Calculated properties

| Compound | Symmetry | System | measured | Functional | Remark | Calculated band-gap energy [eV] |
|---|---|---|---|---|---|---|
| rhombohedral HfCaN2 | R-3m | - | - | LAK | - | 0.00 |
| triclinic Sn2BeMgP2As2 | P1 | +2% biaxial strain in the (001) plane | - | HSE | - | 1.40 |
| tetragonal RhZrHf4 | P4/mmm | - | - | HISS | - | 0.00 |
| triclinic InMnAgS3 | P1 | +2% biaxial strain in the (001) plane, other dimensions held | - | r²SCAN | - | 1.00 |
| layered lithium niobite | - | - | - | PBEsol+DMFT | - | 1.81 |
| tetragonal In2CuPdAu2 | P-4m2 | - | - | HSE | - | 0.00 |
| trigonal Sn3WS6Te2 | P3m1 | - | - | r²SCAN+rVV10 | - | 0.00 |
| orthorhombic Rh2Ir2RuCuW2 | C222 | - | - | GGA-PBEsol | - | 0.00 |
| trigonal V2TaSiC4 | P3m1 | -2% biaxial strain in the (10-10) plane | - | HISS | - | 0.00 |
| tetragonal GaZnTaSi | I-4m2 | - | - | HSE | - | 0.00 |
| cubic Cs2SiCl6 | Fm-3m | - | - | B3PW91 | - | 5.18 |
| cubic rubidium hexafluorotantalate(V) (RbTaF6) | Fm-3m | +3% uniaxial strain along [111], other dimensions held | - | r²SCANh | - | 8.28 |
| tetragonal SrSe3 | P-421m | - | - | DD-r²SCANH | - | 2.08 |
| tetragonal Cr7Mo | I4/mmm | -2% biaxial strain in the (001) plane | - | HSE | - | 0.00 |
| cubic AgPt4La | F-43m | - | - | HSE | - | 0.00 |
| cubic Pb2Pt | Fm-3m | - | - | SCAN | - | 0.00 |
| rhombohedral Cd7S2Se2Te3 | R3m | on the lattice of Hg7S2Se2Te3 | - | HSE | - | 0.83 |
| Sr2CrNbO6 | C2/m | +3% uniaxial strain along [010] | unstrained Sr2CrNbO6 (Fm-3m): band gap 2.36 eV (diffuse reflectance) | PBEsol+DMFT | not the ground state | 2.23 |
| half-Heusler IrNbGe | - | +1.5% uniaxial strain along [111] | - | HSE | - | 1.28 |
| rhombohedral Ga4In3P4As3 | R3m | on the lattice of In3Al4P4As3 | - | HSE12s | - | 0.86 |
| orthorhombic AlZnLa | Imm2 | -2% biaxial strain in the (001) plane | - | HSE | - | 0.00 |
| In3Al3P2Sb4 | P3m1 | - | - | HSE | - | 0.20 |
| hexagonal aluminium monosulfide (AlS) | P63/mmc | on the lattice of GaS | - | rVV10 | - | 1.36 |
| trigonal SnZnSe | P3m1 | on the lattice of HgSnSe | - | AM05 | - | 0.00 |